Simulation summary

DFT-PBE gives the (10-10) face of trigonal PtCuSn2 (space group P-3m1) (10.6 Å film) (remark: doubtful: it includes the strain energy of another functional's geometry) a surface energy per unit area of 0.82 J m-2.
DFT-PBEsol gives As substituting for Sn in SnSi9 (space group R3m) (1 in 4) a substitution energy E_sub of -0.27 eV.
DFT-PBEsol predicts that oxygen-site fluorine (4-fold site) in monoclinic InCu7O4 (space group P2/m) (1 in 8) has a mean distance between the dopant and its 4 nearest neighbours of 2.439 Å and a relative change in mean atomic volume of -0.163 %.
TPSS gives orthorhombic YSc2AlN4 (space group Cmmm) (remark: doubtful: it includes the strain energy of another functional's geometry) an energy relative to the composition-weighted average of YSc3N4 and YAl3N4 in their Cmmm forms of 24.63 meV per atom.
rev-vdW-DF2 gives the (010) face of orthorhombic YIn2N3 (space group Immm) (9.6 Å film) a surface energy per unit area of 1.05 J m-2.
DFT-r2SCAN gives W3MoSi8 (space group Cmmm) an electronic DOS in a window of about ±0.4 eV centered on the Fermi energy of 0.098 states/eV per atom.
DFT-PBE predicts that a (001) film of nickel monosilicide (about 11 Å thick) has a work function of 4.71 eV.
LAK gives a substitutional gold impurity in platinum (1 in 27) (remark: doubtful) an electronic DOS in a window of about ±0.4 eV centered on the Fermi energy of 1.469 states/eV per atom.
PET-OMat-S (machine-learned potential) predicts that cubic V4GaS8 (space group F-43m) has a volume per atom of 17.7 Å^3/atom. Measurements on it find a volume of 17.34 Å³/atom (diffraction).
DFT-PBEsol predicts that the (10-10) surface of PdNiSi (space group P-62m) (16.0 Å film) has an electronic DOS in a window of about ±0.2 eV centered on the Fermi energy of 0.304 states/eV per atom.
DFT-r2SCAN gives the (010) face of monoclinic Ga3AlN3P (space group Cm) (8.3 Å film) an EA of 3.62 eV.
DFT-PBEsol gives orthorhombic PdPtSTe (space group Pmm2) a formation energy per atom of -0.27 eV atom⁻¹.
r2SCAN+D3(BJ) predicts that Pb substituting for In in GaInO3 (space group R3c) (25% Pb) (remark: doubtful) has a total spin moment ms of the cell of 0.906 Bohr magnetons.
DFT-r2SCAN gives the (110) face of B2 LuAu (space group Pm-3m) (10.0 Å film) an electronic DOS in a window of about ±0.2 eV centered on the Fermi energy of 0.687 states/eV per atom.
PW91 predicts that cubic CaAg3 (space group Pm-3m) has a volume per atom of 21.1 Å^3/atom.
DFT-PBE predicts that LiInTaNbN4 (space group F222) has an electronic DOS in a window of about ±0.4 eV centered on the Fermi energy of 0.295 states/eV per atom.
WC gives the (110) surface of L10 NiZn (space group P4/mmm) (9.6 Å film) a work function of 4.42 eV.
SevenNet-0 (machine-learned potential) gives tellurium-site iodine in tetragonal MgCdTe2 (space group P-4m2) (1 in 16) a substitution energy E_sub of -0.16 eV.
DFT-PBE predicts that orthorhombic hafnium silicate (space group Cmmm) has a unit-cell edge length a of 6.372 Å, a b of 6.563 Å, a lattice parameter c of 2.971 Å, a ρ_calc of 7.231 g/cc, a mean NN distance of 1.862 Å and a Si–neighbour distance averaged over the 6 closest atoms of 1.855 Å. Experiment gives HfSiO4 (zircon type (hafnon), I41/amd) a density of 6.95 g/cm³ (synthetic).
DFT-PBE predicts that monoclinic Cs4RbF5 (space group C2/m) has a formation energy per atom of -2.67 eV atom⁻¹.
DFT-PBE gives tin-site gallium in orthorhombic La2SnS5 (space group Pbam) (1 in 4) (remark: doubtful) an electronic DOS in a window of about ±0.4 eV centered on the Fermi energy of 0.153 states/eV per atom.
DFT-r2SCAN predicts that monoclinic germanium carbide (space group C2) has an electronic DOS in a window of about ±0.4 eV centered on the Fermi energy of 0.278 states/eV per atom.
r2SCAN+rVV10 predicts that the (010) face of monoclinic Na2CoGaO4 (space group C2/m) (4.4 Å film) (remark: doubtful: the gap is so narrow that the bands may be crossed or inverted) has a calculated minimum direct energy gap of 0.031 eV.
DFT-PBEsol gives the (010) face of monoclinic ZrTiSi2 (space group P2_1/m) (5.5 Å film) a mean NN distance of 2.488 Å, a film thickness measured between the outermost atomic centers of 3.897 Å and a shortest interatomic distance of 2.373 Å.
DFT-PBE predicts that a neutral Pb vacancy in rock-salt PbSe (space group Fm-3m) (32-atom cell, Pb-rich) has an E_form of 2.37 eV.
SCAN gives palladium-site silver (next to 4 Pd and 8 Ti) in orthorhombic Ti2Pd3 (space group Cmcm) (16.7% Ag) an electronic DOS in a window of about ±0.4 eV centered on the Fermi energy of 0.714 states/eV per atom.
DFT-PBE gives molybdenum-site tungsten in A15 trimolybdenum silicide (16.7% W) an electronic DOS in a window of about ±0.4 eV centered on the Fermi energy of 0.445 states/eV per atom.
DFT-PBEsol predicts that cubic Ba2ZrTaO6 (space group Fm-3m) has a compression modulus of 177 GPa.
DFT-PBEsol predicts that arsenic-site selenium in monoclinic iron arsenic sulfide (space group P2_1/c) (1 in 12) has a unit-cell edge length a of 5.664 Å, a b of 5.583 Å, a lattice parameter c of 5.685 Å, a mean distance between the dopant and its 4 nearest neighbours of 2.374 Å and a relative change in mean atomic volume of 0.425 %.
DFT-PBE gives the (100) surface of Ga3PAs2 (space group Imm2) (5.9 Å film) an EA of 4.77 eV.
LDA (VWN) gives a sheet of monoclinic TiVS4 (space group P2/m) (2 layers) an electronic DOS in a window of about ±0.2 eV centered on the Fermi energy of 0.595 states/eV per atom and a largest local spin magnetic moment μ_spin of 0.000 Bohr magnetons.
DFT-r2SCAN predicts that a neutral cesium vacancy in rhombohedral CsCd4As3 (space group R-3m) (32-atom cell, from the pure elements) has an E_form of 2.26 eV.